Calculations on Pa₂MoO₆ (I4/mmm, No. 139) with r2SCAN meta-GGA yield a shortest Pa–O distance of 2.23 angstrom and a shortest Mo–O distance of 2.25 angstrom.
Calculations on CaNiSn (C2/m) with r2SCAN meta-GGA yield a mean Ca Bader volume of 14.9 Å³, a mean Ni Bader volume of 19.7 Å³ and a mean Sn Bader volume of 32.0 Å³.
With r2SCAN+rVV10 shifted to the HSE06 gap, we obtain for C17H14ClNO5 (P-1) a long-wavelength refractive index of 1.74, a high-frequency relative permittivity of 3.03, a refractive index at a wavelength of 589 nm of 1.79, a long-wavelength birefringence of 0.320, a birefringence value (Δn) at λ = 589 nm of 0.359 and an Abbe number of 21.
Experimentally, Ca3Al2(SO4)(OH)2F8·2H2O (C2/c) has a volume of 10.66 Å³/atom (diffraction). Calculations on Ca₃Al₂(SO₄)(OH)₂F₈·2H₂O (C2/c, No. 15) with r2SCAN meta-GGA yield an atomic volume of 10.6 Å^3/atom.
With HSE06 hybrid DFT, we obtain for La₃Os₂O₁₀ (C2/m, No. 12) a theoretical band-gap energy of 1.21 eV.
With r2SCAN meta-GGA, we obtain for Cr2Ni9Al (P4/mmm) a K_0 of 193 GPa.
Calculations on Rb₂LiVI₆ (C2/m, No. 12) with HSE06 hybrid DFT yield a theoretical smallest direct band-gap energy E_g,dir of 1.71 eV and a theoretical E_gap with SO coupling of 1.58 eV.
With r2SCAN meta-GGA, we obtain for Co₄Pt₃ (I4/mmm, No. 139) a Bader partial charge averaged over Co sites of 0.29 e and a Bader partial charge averaged over Pt sites of -0.38 e.
With r2SCAN meta-GGA, we obtain for V6FeAl (Amm2) a closest V–V contact distance of 2.52 angstrom, a shortest V–Fe distance of 2.56 angstrom and a shortest V–Al distance of 2.57 angstrom.
Calculations on TlRhBr₆ (C2/m, No. 12) with r2SCAN+rVV10 yield an E above hull of 68 meV per atom, a cohesive energy (E_coh) of 2.64 eV per atom, a volumetric mass density of 4.93 g cm⁻³ and a DFT+SOC formation energy of -0.491 eV per atom.
With r2SCAN meta-GGA, we obtain for Zr2CuAg (Pmma) a principal EFG component V_zz at the Cu site of -1.08 ×10²¹ V/m², an EFG asymmetry (Cu) of 0.19, an abs(C_Q) for Cu of 5.76 MHz, a Cu NQR frequency ν_NQR (highest line) of 2.90 MHz, a principal EFG component V_zz at the Ag site of -2.63 ×10²¹ V/m² and an EFG asymmetry (Ag) of 0.34.
With r2SCAN+rVV10, we obtain for C₁₅H₁₁BrN₂O (P1̄, No. 2) an electron effective mass m_n* (density of states) of 4.2 m_e, an effective conduction band density of states (300 K) of 2.2e+20 cm^-3, a ΔE to next CB of 0.04 eV, an effective mass of holes of 6.0 m_e, a density of states effective mass of holes of 6.8 m_e and an effective valence band density of states (300 K) of 4.4e+20 cm^-3.